Crystal; Symmetry; System; Theory; Remark; Result; observed
magnesium acetylide; I4/mmm; (001) slab, 8.4 Å slab; HSE06@PBE; -; EA 3.81 eV; -
Mg₅ZnO₆; -; (100) slab, thickness of about 13 Å, with substitution of the outermost Mg by Cu; WC; -; work function 5.44 eV; -
Rb₂KVF₆; Fm-3m; substitutional oxygen on the fluorine site (O_{F}), doped with 16.7% oxygen; DFT (PBEsol); -; "average DOS within approximately ±0.4 eV of the Fermi level 0.077 states/eV per atom; spin polarisation in the vicinity of the Fermi level 99.54 %; total spin magnetic moment of the cell 1 μ_B; largest local spin magnetic moment μ_spin 0.973 μ_B"; -
Hf₂ZrS₆; C2/m; 2D slab, 1L; MACE-MPA-0+D3(BJ) (machine-learned potential); -; cleaving energy 0.41 J m-2; -
Pb₅SeTe₄; I4/mmm; neutral lead on the tellurium site (PbTe) (site 1 of 2), calculated in a cell of 30 atoms; DFT (PBEsol); -; calculated electronic gap between occupied and empty levels 0.000 eV; -
M'-type yttrium tantalate; -; (010) slab, 5.4 Å slab; DFT (LDA); -; EA 3.24 eV; -
NaMnP; P4/nmm; (100) surface, 11.1 Å film; DFT (r2SCAN); -; "average DOS within approximately ±0.2 eV of the Fermi level 0.455 states/eV per atom; spin polarisation in the vicinity of the Fermi level 5.52 %; largest local spin magnetic moment μ_spin 3.080 μ_B"; -
NbSiC₂; P3m1; substitutional yttrium on the niobium site (YNb) (site 3 of 3), 1 out of 9; DFT (PBEsol); -; "cell length a 3.225 Å; c-axis lattice parameter 16.48 Å; average distance from the dopant site to its 4 nearest neighbors 2.307 Å; relative change in volume per atom 1.956 %"; -
inverse Heusler Mn₂RuSi; F-43m; -; DFT (PBEsol); doubtful; magnetization M 0.50 μB/atom; -
L10 AuCu; P4/mmm; (110) slab, 4.0 Å slab; DFT (PBE); -; work function 5.00 eV; -
Li₂Ga₂AlGe; P1; substitutional cadmium on the gallium site (CdGa) (site 3 of 4), 1 out of 8; DFT (PBE); -; average DOS within approximately ±0.4 eV of the Fermi level 0.293 states/eV per atom; -
Ba₃Ge₂; P4₃2₁2; (100) slab, 12.5 Å slab; PET-MAD-S 1.6 (machine-learned potential); -; surface energy 0.61 J m-2; -
beta-Ge3N4; P63/m; (0001) surface, 6.2 Å film; DFT (PBEsol); -; EA 5.01 eV; -
Ir2SbAsS2; P21; (001) surface, 11.8 Å film; PBE0@PBE; -; calculated Eg 1.62 eV; -
CdZnO₂; R3m; neutral vacant zinc site (VZn), 28-site supercell, all Δμ = 0 relative to the elemental phases; DFT (PBEsol); -; formation enthalpy 5.36 eV; -
TiPdSi₂; P2₁/m; (010) slab, 5.3 Å slab; DFT (PBEsol); -; average DOS within approximately ±0.2 eV of the Fermi level 0.644 states/eV per atom; -
NbTi₃O₈; P2/m; -; DFT (PBEsol); -; "cell length a 4.657 Å; cell length b 2.954 Å; c-axis lattice parameter 9.322 Å"; -
LiB2C4; Amm2; (010) surface, 7.9 Å film; PBEsol+D3; doubtful: it includes the strain energy of another functional's geometry; surface energy 4.04 J m-2; -
alpha-germanium selenide; -; 2D slab, 3 layers thick; DFT (PBE); -; IP 4.48 eV; GeSe (orthorhombic (GeS-type, Pnma)): ionisation energy 5.47 eV (photoemission)
rutile GeO2; P42/mnm; (110) surface, 15.6 Å film; DFT (r2SCAN); -; surface energy 1.20 J m-2; -
HfRuTiN3; Imm2; (010) surface, 6.2 Å film; DFT (PBEsol); -; "average nearest-neighbor distance ⟨dNN⟩ 2.025 Å; film thickness measured between the outermost atomic centers 4.462 Å; minimum distance between any two atoms 1.937 Å"; -
gallium selenide; P6₃/mmc; (11-20) slab, 5.8 Å slab; DFT (PBE); -; average DOS within approximately ±0.4 eV of the Fermi level 0.314 states/eV per atom; -
BaMoO₃; Cmmm; substitutional scandium on the molybdenum site (ScMo), +2% biaxial strain in the (110) plane (indexed on the ordered cell), 16.7% Sc doping; rev-vdW-DF2; -; average DOS within approximately ±0.4 eV of the Fermi level 0.355 states/eV per atom; -
Ga2NP; P3m1; -; AM05; -; average DOS within approximately ±0.4 eV of the Fermi level 0.067 states/eV per atom; -
MgO; Fm-3m; -; DFT (PBEsol); doubtful: it includes the strain energy of another functional's geometry; heat of formation -2.77 eV atom⁻¹; formation enthalpy -603 kJ/mol (from combustion enthalpy of the element)
Zr₂CN; Pmmm; substitutional sulfur on the nitrogen site (SN), +3% biaxial strain in the (100) plane (cubic {110}), 1 in 8 substituted; DFT (PBEsol); -; substitutional energy 1.04 eV; -
HfNbAlC; P-3m1; (11-20) surface, 6.4 Å film; PET-MAD-S 1.6 (machine-learned potential); -; surface energy 2.47 J m-2; -
AlB2-type vanadium diboride; P6/mmm; -; DFT (PBE); -; ρλ along the c-axis 6.296 10⁻¹⁶ Ω m²; -
cubic tungsten trioxide; -; neutral vacant oxygen site (VO), calculated in a cell of 32 atoms; revPBE; doubtful: the moment doesn't fit the electron count, so bands are partly filled on this k-mesh; "calculated largest energy gap near the Fermi level 0.526 eV; calculated electronic gap between occupied and empty levels 0.000 eV"; undoped WO3 (phase not stated): band gap 2.7 eV (indirect, approximate)
CoGa; -; (110) slab, thickness of about 12 Å, with substitution of the outermost Ga by Hf; DFT (PBE); -; "average DOS within approximately ±0.2 eV of the Fermi level 0.644 states/eV per atom; spin polarisation in the vicinity of the Fermi level -3.15 %"; -
WMo₃N₄; P-6m2; substitutional oxygen on the nitrogen site (ON) (next to 3 Mo and 3 W), doped with 6.25% oxygen; DFT (PBEsol); -; "cell length a 2.837 Å; c-axis lattice parameter 11.40 Å; average distance from the dopant site to its 6 nearest neighbors 2.233 Å; relative change in volume per atom 0.485 %"; -
CoNi₂S₄; I4₁/amd; -; DFT (PBE); -; "cell length a 6.643 Å; c-axis lattice parameter 9.376 Å"; -